First-principles data

A sheet of InGa2Se3 (space group Cm) (1 layer) was studied in HSE06@PBE, where its calculated bandgap equals 2.45 eV.

ordered Cd0.5Zn0.5S0.5Se0.5 (space group P3m1) was studied in DFT-PBE, where its calculated bandgap equals 1.23 eV. Experiment gives Cd0.5Zn0.5S0.5Se0.5 (wurtzite, P63mc) a band gap of 2.45 eV (film, 300 K, optical transmission).

The (11-20) face of Cd4As2S (space group P3m1) (film thickness 6.7 Å) was studied in DFT-PBE, where its calculated bandgap equals 1.16 eV.

Ge2SiN4 (space group P21/m) was studied in DFT-PBEsol, where its calculated bandgap equals 2.76 eV.

ordered BeSe0.25S0.75 (space group P-43m) was studied in DFT-PBEsol, where its calculated bandgap equals 2.44 eV.

Within RPBE, a two-dimensional crystal of ordered MoTe0.25Se0.25S1.5 is found to have a calculated bandgap of 1.62 eV.

Within PBE+D3(BJ), the (11-20) face of ZnSiCS (space group R3m) (film thickness 8.2 Å) is found to have a calculated bandgap of 0.78 eV.

Within revPBE, ordered Sn0.1Ge0.1Si0.8C (space group Pm) is found to have a calculated bandgap of 1.16 eV.

AlGaInScO6 (space group Cm) was studied in DFT-HSE06, where its calculated bandgap equals 4.27 eV.

Within DFT-HSE06, ordered Si0.375Ge0.625 (space group P-43m) is found to have a calculated bandgap of 1.03 eV.

The (100) face of Ga3PAs2 (space group Imm2) (film thickness 5.9 Å) was studied in HSE06@PBE, where its calculated bandgap equals 0.84 eV.

Within DFT-PBEsol, a thin (010)-oriented layer of cadmium orthostannate (approximately 10 Å thick) is found to have a calculated bandgap of 0.71 eV.